Formula & Symmetry & Case & Functional & Remark & Result & measured \\
\hline
TiAl₂ & P6₄22, no. 181 & - & MACE-MPA-0 (machine-learned potential) & - & E_form -0.24 eV atom⁻¹ & - \\
La12In3Al & P4/mmm & - & DFT (r2SCAN) & - & E_form -0.35 eV atom⁻¹ & - \\
silver gallium sulfide & P3m1, no. 156 & +1.5% uniaxial deformation along [112̄0] & DFT (LDA) & - & total energy per atom referenced to zero strain 0.950 meV atom⁻¹; σ_uniaxial (tensile > 0) 1.104 GPa & - \\
AlSc₄N₅ & I4/m, no. 87 & - & DFT-PBEsol & without LO-TO splitting & highest optical phonon frequency at Γ 593 cm-1 & - \\
Sr₃Ca₃Pb₁₀ & C2, no. 5 & - & hybrid DFT (HSE06) & - & electronic DOS in a window of about ±0.4 eV centered on the Fermi energy 0.402 states/eV per atom & - \\
LaIrPd & Imma, no. 74 & (001)-plane biaxial strain: +1.5% & PBEsol+DMFT & - & maximum PM-phase persistent d-shell moment 0.023 Bohr magnetons; maximum instantaneous local moment of a d shell 0.784 Bohr magnetons; mass enhancement factor 1.010 & - \\
Co₄Al₂Si₃Ge & Cm, no. 8 & - & DFT (LDA) & - & computed E_gap 0.00 eV & - \\
cesium copper tribromide & I4/mmm, no. 139 & +0.8% uniaxial deformation along [001] & PBEsol+DMFT & - & maximum PM-phase persistent d-shell moment 0.011 Bohr magnetons; maximum instantaneous local moment of a d shell 0.468 Bohr magnetons & - \\
delta-molybdenum mononitride & P6₃mc, no. 186 & - & DFT-PBEsol & - & E_form -0.60 eV atom⁻¹ & MoN (phase not stated): formation enthalpy = -17 kcal/mol \\
Li₂NiIn & F4̄3m, no. 216 & - & vdW-DF-cx & - & lowest optical-branch frequency at the BZ center (negative for an imaginary mode) 155.3 cm-1 & - \\
magnesium tetraboride & Pnma, no. 62 & (001)-plane biaxial strain: +2.4% & PET-OMat-S (machine-learned potential) & - & volume 9.3 Å³/atom & unstrained MgB4 (Pnma): volume = 9.04 Å³/atom (diffraction) \\
NbTi₂Si₃C₆ & P3m1, no. 156 & - & MGGAC & - & electronic DOS in a window of about ±0.4 eV centered on the Fermi energy 0.245 states/eV per atom & - \\